Li4AgCl5 (R-3m)
functional: PBE
lattice parameter a: 3.691 Å
c-axis lattice parameter: 46.07 Å
volumetric mass density: 2.868 g/cc
nearest-neighbor distance averaged over all atoms: 2.606 Å
smallest first-neighbour distance of lithium: 2.580 Å
longest Li bond length in the first coordination shell: 2.593 Å

TiPtSiGe (Pmc21), +1.5% biaxial strain in the (001) plane
functional: PBEsol
remark: doubtful: it relaxed to a cell whose proportions differ from the given one's by over 8%
average volume per atom: 15.7 Å³ per atom

epsilon-InSe (P-6m2)
functional: MACE-MPA-0+D3(BJ) (machine-learned potential)
incompressibility: 27 GPa
expt.: InSe (R3m): bulk modulus = 34.6 GPa (the Reuss average, a lower bound, from the elastic constants)

Ni3Ag3Bi2 (Pm), on the lattice of Ni3Ag3Sn2
functional: revPBE
density of electronic states g(E) within roughly 0.2 eV on either side of the Fermi level: 0.464 states/eV per atom

perovskite lanthanum yttrium oxide, started as Pnma
functional: r2SCAN
energy relative to the Cm phase: -29.21 meV per atom

GaSbTe3, two-dimensional crystal
functional: LDA
workfunction: 5.14 eV

Ga2AlPAs2 (Imm2, orthorhombic), -0.5% biaxial strain in the (001) plane
functional: PBE
longest P bond length in the first coordination shell: 2.399 Å
lattice strain Δd/d_0 of the (001) planes: 0.444 %

WMoSeTe2S (P3m1, trigonal), +1.5% biaxial strain in the (0001) plane
functional: PBEsol
calculated bandgap: 0.28 eV

MnO2 (P42nm)
functional: PBE
lattice parameter a: 4.438 Å
c-axis lattice parameter: 2.870 Å
volumetric mass density: 5.107 g/cc
nearest-neighbor distance averaged over all atoms: 1.870 Å
smallest first-neighbour distance of manganese: 1.870 Å
longest Mn bond length in the first coordination shell: 1.917 Å
expt.: MnO2 (pyrolusite, P42/mnm): density = 5 g/cm³ (specific gravity)

Mn3Fe3Sn2 (P-6m2, hexagonal), +1.5% biaxial strain in the (0001) plane
functional: PBE
density of electronic states g(E) within roughly 0.2 eV on either side of the Fermi level: 0.884 states/eV per atom
spin polarization near the Fermi level: 1.43 %
max. atomic spin moment m_s: 2.054 μB
ΔE vs. the undeformed cell: 4.683 meV per atom
half-trace of the in-plane stress tensor (compression negative): 3.539 GPa

In2GaAlO6 (Cm, monoclinic)
functional: MACE-MPA-0 (machine-learned potential)
incompressibility: 101 GPa

HfZr3V2N6 (P-3m1, trigonal)
functional: PBEsol
remark: doubtful
volumetric mass density: 8.075 g/cc
nearest-neighbor distance averaged over all atoms: 2.190 Å
lattice parameter a: 3.033 Å
c-axis lattice parameter: 16.47 Å
average distance from the V site to its 6 nearest neighbors: 2.119 Å

Sb4Se3S3 (Pmn21, orthorhombic), -1.6% biaxial strain in the (010) plane
functional: PBE+D3(BJ)
longest Se bond length in the first coordination shell: 3.018 Å
lattice strain Δd/d_0 of the (010) planes: 1.764 %

Rb3VF7 (P4/mbm, tetragonal)
functional: r2SCAN
magnetic moment per atom: 0.09 μB per atom

CrBC (R-3m, rhombohedral)
functional: LDA
density of electronic states g(E) within roughly 0.2 eV on either side of the Fermi level: 0.691 states/eV per atom

Hg3Zn3SeTe5 (P3m1), +1% biaxial strain in the (0001) plane
functional: r2SCAN
average volume per atom: 31.4 Å³ per atom

Nb5N6 (P63/mcm, hexagonal)
functional: PET-MAD-S 1.6 (machine-learned potential)
average volume per atom: 11.1 Å³ per atom
expt.: volume = 11.02 Å³/atom (diffraction)

InAlP2 (P3m1)
functional: GW (G0W0@PBE)
calculated bandgap: 2.11 eV
expt.: Al0.5In0.5P (alloy, F-43m): smallest direct gap = 2.69 eV (film, 5 K)

Fe5Ni (Cmmm, orthorhombic), +1.5% biaxial strain in the (001) plane
functional: EAM (force field)
average volume per atom: 11.5 Å³ per atom

MnFe2CoNi8 (Pmm2)
functional: PET-OMat-S (machine-learned potential)
enthalpy of formation: -0.09 eV per atom

Li2AsPS6 (Cm, monoclinic), +3% biaxial strain in the (100) plane
functional: PBE
m_e*: 2.09 mₑ

Cu3Au3Sn2 (P-6m2, hexagonal), +1.6% biaxial strain in the (10-10) plane
functional: PBEsol
average volume per atom: 16.6 Å³ per atom

potassium calcium fluoride fluoroperovskite (Pm-3m, cubic)
functional: RPBE
m_e*: 0.59 mₑ

K5Sr2Bi3 (I4/mmm, tetragonal)
functional: PBEsol
incompressibility: 15 GPa